Task: estimate the HISS result for a (110) film of MoO2 (about 10 Å thick, with S for the outermost O).
Answer: DOS near EF (about ±0.2 eV) 0.312 states/eV per atom

Q: What does LDA+SOC give for a freestanding sheet of Nb3VTe8 (R-3m, rhombohedral) (layer count 1) (remark: not the ground state)?
A: The work function Φ is 4.84 eV.

Q: What does HSE06 give for a neutral selenium monovacancy (V(Se)) (site 2 of 3) in CsAgPSe3 (P21/c, monoclinic) (24-site supercell)?
A: The calculated widest gap in the density of states around EF is 2.614 eV and the calculated ε(lowest unoccupied) − ε(highest occupied) is 2.614 eV.
Measurements on undoped CsAgPSe3 (P21/c) find a band gap of 2.55 eV (powder, 295 K, diffuse reflectance).

Q: What does r2SCAN give for the Ca2Mg2Cu (11-20) surface (R-3m, rhombohedral) (5.2 Å thick film)?
A: The ⟨dNN⟩ is 2.758 angstrom, the geometric slab thickness excluding atomic radii is 3.040 angstrom and the minimum distance between any two atoms is 2.676 angstrom.

Q: What does r2SCAN give for a neutral aluminum monovacancy (V(Al)) (site 2 of 4) in ScHf3Al8 (P3m1, trigonal) (36-atom cell, μi = μi(pure element))?
A: The formation energy is 2.24 eV.

Q: What does r2SCAN+D3(BJ) give for a lithium atom occupying a cadmium lattice site (Li(Cd)) in Mg2CdHgSe4 (P3m1, trigonal) (substituted fraction x = 1/4) (remark: doubtful: the moment doesn't fit the electron count, so bands are partly filled on this k-mesh)?
A: The total spin magnetic moment of the cell is 0.556 μ_B and the max. atomic spin moment ms is 0.062 μ_B.

Q: What does HSE06 give for the (001) surface of Nb2Pt3 (Immm) (21.2 Å film)?
A: The DOS near EF (about ±0.2 eV) is 0.681 states/eV per atom.

Q: What does PET-OMAD-S (machine-learned potential) give for ordered In0.5Al0.5Se (Cc, monoclinic)?
A: The volume per atom is 25.7 A^3/atom.

Task: estimate the HSE06 result for the ScIrCoSn (110) surface (F-43m, cubic) (8.9 Å thick film).
Answer: DOS near EF (about ±0.2 eV) 0.248 states/eV per atom, degree of spin polarisation around EF 29.24 % and max. atomic spin moment ms 1.731 μ_B

Task: estimate the TASK result for a tungsten atom occupying a vanadium lattice site (W(V)) in D022 VPd3 (substituted fraction x = 1/8) (remark: doubtful).
Answer: total spin magnetic moment of the cell 13.91 μ_B

Task: estimate the r2SCAN result for GdY3Sc4O12 (Pm, monoclinic).
Answer: ν (Hill average) 0.285, polycrystalline longitudinal sound velocity 7.440 km/s, isotropic aggregate VS 4.077 km/s and Debye temperature from elastic constants 586.1 K

Q: What does r2SCAN give for a neutral aluminum monovacancy (V(Al)) in Ti3Ir2NiInAl2 (Amm2, orthorhombic) (27-atom cell, μi = μi(pure element))?
A: The formation energy is 3.24 eV.

Q: What does r2SCAN give for the Heusler HfPd2Al (110) surface (Fm-3m, cubic) (9.0 Å thick film)?
A: The ⟨dNN⟩ is 2.679 angstrom, the geometric slab thickness excluding atomic radii is 6.872 angstrom and the minimum distance between any two atoms is 2.643 angstrom.

Task: estimate the r2SCAN result for LaAg8Te6 (R-3) (remark: without LO-TO splitting).
Answer: maximum zone-center phonon frequency (no LO-TO splitting) 154 cm-1

Task: estimate the HSE06+D3(BJ) result for a neutral sulfur monovacancy (V(S)) (site 2 of 2) in ordered PtS0.8Se1.2 (P-3m1, trigonal) (45-atom cell, μi = μi(pure element)) (remark: doubtful: it includes the strain energy of another functional's geometry).
Answer: formation energy 2.59 eV

Task: estimate the PBEsol result for the (010) surface of TiGeN2O (Cc) (9.0 Å film).
Answer: E_vac − E_CBM 3.33 eV

Q: What does HSE12s give for the Au4Zn (10-11) surface (R-3m, rhombohedral) (10.0 Å thick film)?
A: The work function Φ is 4.72 eV.

Q: What does PET-MAD-S 1.6 (machine-learned potential) give for Nb4InTe4Se4 (F-43m, cubic)?
A: The formation energy is -0.77 eV atom⁻¹.

Q: What does HSE06+D3 give for a freestanding sheet of In8TeS2Se5 (Pm, monoclinic) (layer count 1)?
A: The calculated minimum direct band gap is 2.352 eV.

Task: estimate the r2SCAN result for ordered Y4Ge2.5Sn0.5 (I-4, tetragonal).
Answer: DOS near EF (about ±0.4 eV) 0.384 states/eV per atom

Q: What does r2SCAN give for Y5ZrSb6 (C2/m, monoclinic)?
A: The formation energy is -1.30 eV atom⁻¹.

Task: estimate the HSE06 result for the HfNb2Sb (001) surface (Cmcm, orthorhombic) (7.1 Å thick film).
Answer: calculated energy gap 0.00 eV

Task: estimate the LDA+U result for a cadmium atom occupying a nickel lattice site (Cd(Ni)) in 2H-BaNiO3 (substituted fraction x = 1/6).
Answer: total spin magnetic moment of the cell 1.998 μ_B and max. atomic spin moment ms 0.224 μ_B

Task: estimate the r2SCAN result for Ti3FeRh2 (P4/mmm, tetragonal).
Answer: volume per atom 14.1 A^3/atom